Computed values

Compound & Space group & Case & experiment & Functional & Remark & E_f [eV/atom] \\
\hline
HfZrSe4 & C2/m & free-standing 2D crystal, 1 monolayer & - & PET-MAD-S 1.6+D3(BJ) (machine-learned potential) & - & -1.48 \\
Ga2AlInAsSb3 & Cm & - & - & PET-OMat-S (machine-learned potential) & - & -0.16 \\
InGaNAs & P3m1 & - & - & GGA-PBE & - & -0.07 \\
MnSnCl6 & R3 & free-standing 2D crystal, 1 monolayer & - & SevenNet-0 (machine-learned potential) & doubtful: it includes the strain energy of another functional's geometry & -1.11 \\
NiRhAs2Se6 & C2 & - & - & GGA-PBE & doubtful: it includes the strain energy of another functional's geometry & -0.18 \\
Sr2CuO2I2 & I4/mmm & - & - & LDA & doubtful: it includes the strain energy of another functional's geometry & -2.09 \\
HfSSe & P21/m & - & - & PET-OMat-S+D3(BJ) (machine-learned potential) & - & -1.52 \\
WNi & P4/mmm & - & - & AM05 & doubtful: it includes the strain energy of another functional's geometry & 0.04 \\
NiBNBi & P4/nmm & - & - & PBE+D3(BJ) & - & 0.11 \\
α-MoSi2 & I4/mmm & - & formation enthalpy = -132 kJ/mol (298 K, Knudsen effusion) & LDA & - & -0.53 \\
WMoS2Se2 & P-6m2 & - & - & r2SCAN+D3(BJ) & - & -0.82 \\
In3Ga3S3Te2Se & - & sheet & - & LDA & doubtful: it includes the strain energy of another functional's geometry & -0.46 \\